Computed values

At the GFN1-xTB (tight binding) level, Si<sub>5</sub>C<sub>3</sub> (space group Cm) ((001)-plane biaxial strain: -0.8%) (remark: doubtful: the gap is so narrow that the bands may be crossed or inverted) shows a calculated band-gap energy of 0.13 eV. In the lab, CaSnO3 (R-3) shows a band gap of 4.4 eV (powder, optical absorption). According to rSCAN, CaSnO3 (space group R-3) has a calculated band-gap energy of 3.75 eV. According to r2SCAN, titanium tin oxide (Ti<sub>2</sub>SnO<sub>6</sub>) (space group C2) has a calculated band-gap energy of 4.18 eV. At the r2SCAN level, ordered ZnSn<sub>0.5</sub>Si<sub>0.5</sub>O<sub>3</sub> (space group R3) shows a calculated band-gap energy of 3.12 eV. According to PBEsol, NbAg<sub>3</sub>S<sub>2</sub>Te<sub>2</sub> (space group Cmm2) has a calculated band-gap energy of 0.00 eV. When CuI (zincblende, F-43m) is measured, the band gap is 3.1 eV. According to r2SCAN+D3(BJ), CuI (space group P4/nmm) has a calculated band-gap energy of 2.01 eV. According to PBEsol, scandium yttrium aluminum oxide (ScYAl<sub>2</sub>O<sub>6</sub>) (space group P4/mmm) has a calculated band-gap energy of 1.80 eV. According to rev-vdW-DF2, BiSb<sub>3</sub>Se<sub>2</sub>Te<sub>4</sub> (space group R3m) (remark: doubtful: the gap is so narrow that the bands may be crossed or inverted) has a calculated band-gap energy of 0.11 eV. At the PBEsol level, yttrium gallium aluminum nitride (YGa<sub>2</sub>AlN<sub>4</sub>) (space group Pm) shows a calculated band-gap energy of 1.30 eV. According to LAK, ordered Hf<sub>0.5</sub>Ti<sub>0.5</sub>NbN<sub>2</sub> (space group P2/m) (-1% uniaxial strain parallel to [001]) has a calculated band-gap energy of 0.00 eV. At the HSEsol level, In<sub>3</sub>As<sub>2</sub>Sb (space group I-4m2) shows a calculated band-gap energy of 0.00 eV. Experiment gives GaN (P63mc) a band gap of 3.36 eV (hexagonal, 300 K). At the MS2 level, wurtzite gallium nitride shows a calculated band-gap energy of 1.81 eV. At the PBEsol level, AlIn<sub>4</sub>NP<sub>4</sub> (space group R3m) (in the Ga<sub>4</sub>AlNP<sub>4</sub> lattice) shows a calculated band-gap energy of 0.00 eV. According to PBE, zinc lanthanum oxide (ZnLa<sub>2</sub>O<sub>4</sub>) (space group I4/mmm) has a calculated band-gap energy of 0.43 eV. At the PBE level, lithium palladium oxide (Li<sub>2</sub>PdO<sub>2</sub>) (space group C2) shows a calculated band-gap energy of 0.17 eV. According to HSE06@PBE, indium aluminum oxide (InAlO<sub>3</sub>) (space group R32) has a calculated band-gap energy of 4.19 eV. According to B3LYP, SbBN<sub>2</sub> (space group C2/m) (under biaxial strain of +2.4% in the (100) plane, other dimensions fixed) has a calculated band-gap energy of 1.25 eV. At the HSE06@PBE level, boron phosphate (space group P2<sub>1</sub>) (P = 15 GPa) shows a calculated band-gap energy of 9.53 eV. At the AM05 level, TiHfMgSrO<sub>6</sub> (space group F-43m) shows a calculated band-gap energy of 1.68 eV. At the LDA level, BiTiO3 (space group Pm-3m) (at 4 GPa) shows a calculated band-gap energy of 0.00 eV. According to WC, cadmium vanadium selenide (CdV<sub>2</sub>Se<sub>4</sub>) (space group Fd-3m) (in the CdCr<sub>2</sub>Se<sub>4</sub> lattice) has a calculated band-gap energy of 0.00 eV. According to PBEsol, CaZnZr2O6 (space group P4/mmm) has a calculated band-gap energy of 0.00 eV. At the HSE06@PBE level, Sr<sub>3</sub>Te<sub>2</sub>O<sub>9</sub> (space group R-3c) shows a calculated band-gap energy of 4.15 eV. According to rev-vdW-DF2, PdPtTe<sub>2</sub>S<sub>2</sub> (space group P2/m) has a calculated band-gap energy of 0.00 eV.